AgZn2GaO4 (100) (#121), 9.6 Å film by DFT (PBEsol) -> valence band maximum below the vacuum level 6.84 eV
CoCuAl6 (#47), neutral copper antisite on the cobalt site (CuCo), 32-atom cell by HSE06 hybrid DFT -> DOS near EF (about ±0.4 eV) 0.346 states/eV per atom
TaSn3S7Se (P3m1), Sb substituting for Ta, 1 in 4 by HSE06+D3(BJ) -> DOS near EF (about ±0.4 eV) 0.106 states/eV per atom
CrGe2 (001) (#62), 12.3 Å film by PET-OMat-S (machine-learned potential) -> surface energy γ 1.63 J/m2
NbW, (111)-cut slab, about 7 Å thick, with V for the outermost Nb by AM05 -> DOS near EF (about ±0.2 eV) 1.318 states/eV per atom, DOS spin polarization near EF -15.45 %, maximum local spin moment 0.848 μ_B
gamma-InSe (R3m), B substituting for Se (site 1 of 2), 1 in 14 by HSE06+D3(BJ) -> calculated widest band gap in the vicinity of the Fermi level 1.248 eV, calculated gap between the highest occupied and lowest unoccupied levels 0.000 eV; vs observed: undoped InSe (rhombohedral, R3m): band gap = 1.32 eV (indirect)
Hf5MoN6 (P-62m) by rev-vdW-DF2 (remark: doubtful: it includes the strain energy of another functional's geometry) -> formation energy per atom -1.78 eV per atom
epsilon-MoO3, zirconium on the molybdenum site (ZrMo), 1 in 8 by HSE06 hybrid DFT (remark: doubtful) -> calculated widest band gap in the vicinity of the Fermi level 1.544 eV; vs observed: undoped MoO3 (orthorhombic alpha-MoO3, Pnma): band gap = 3.2 eV
Ba2Se3 (110) (#109), 8.6 Å film by DFT (PBEsol) -> valence band maximum below the vacuum level 4.53 eV
K2Zn3O4 (#15), neutral hydrogen interstitial (H(i)), 36-atom cell, from the pure elements by r²SCAN+rVV10 -> formation enthalpy 1.43 eV
Hg3ZnSe2Te2 (R3m), (11-20) surface, 4.4 Å film by HSE06 hybrid DFT (remark: doubtful: it includes the strain energy of another functional's geometry) -> surface energy γ 0.07 J/m2
Ti3CoSi2 (Pnnm), (001) surface, 11.2 Å film by HSE06 hybrid DFT -> calculated VBM–CBM gap 0.00 eV
Fe5Si (Cmmm), (010) surface, 17.7 Å film by HSE06 hybrid DFT -> calculated VBM–CBM gap 0.00 eV
B19 VPt (001), 14.2 Å film by HSE06 hybrid DFT (remark: doubtful: it includes the strain energy of another functional's geometry) -> surface energy γ 2.13 J/m2
YAgS2 (#10) by DFT (PBEsol) -> length of lattice vector a 6.482 Å, lattice parameter b 3.996 Å, lattice constant c 6.888 Å
Zr3Ir2PdAl3 (10-10) (#189), 18.5 Å film by MACE-MPA-0 (machine-learned potential) -> surface energy γ 1.88 J/m2
AsPN2F4 (#8) by GLLB-SC -> electron effective mass 1.22 m_0
ordered In0.6Ga0.4Te (#12), mercury on the gallium site (HgGa), 1 in 6 by DFT (PBEsol) -> DOS near EF (about ±0.4 eV) 0.379 states/eV per atom
Ta4Cr (#87) by r2SCAN meta-GGA -> DOS near EF (about ±0.2 eV) 1.024 states/eV per atom
Cd2GeSe4 (#121) by r2SCAN meta-GGA -> direction-averaged hole mass mh (harmonic mean) 0.761 m_0
HfIr3B4 (P63/m), neutral Ir-on-Hf antisite, 32-atom cell, from the pure elements by rev-vdW-DF2 (remark: doubtful: it includes the strain energy of another functional's geometry) -> formation enthalpy 4.53 eV
Cu2GeTe3 (Imm2), (010) surface, 12.6 Å film by HSE12s (remark: doubtful: it includes the strain energy of another functional's geometry) -> surface energy γ 0.25 J/m2
Ta3Ge2 (100) (#127), 3.4 Å film by HSE06 hybrid DFT (remark: doubtful: it includes the strain energy of another functional's geometry) -> surface energy γ 2.53 J/m2
CsCl-type OsSi by vdW-DF2 -> DOS near EF (about ±0.4 eV) 0.160 states/eV per atom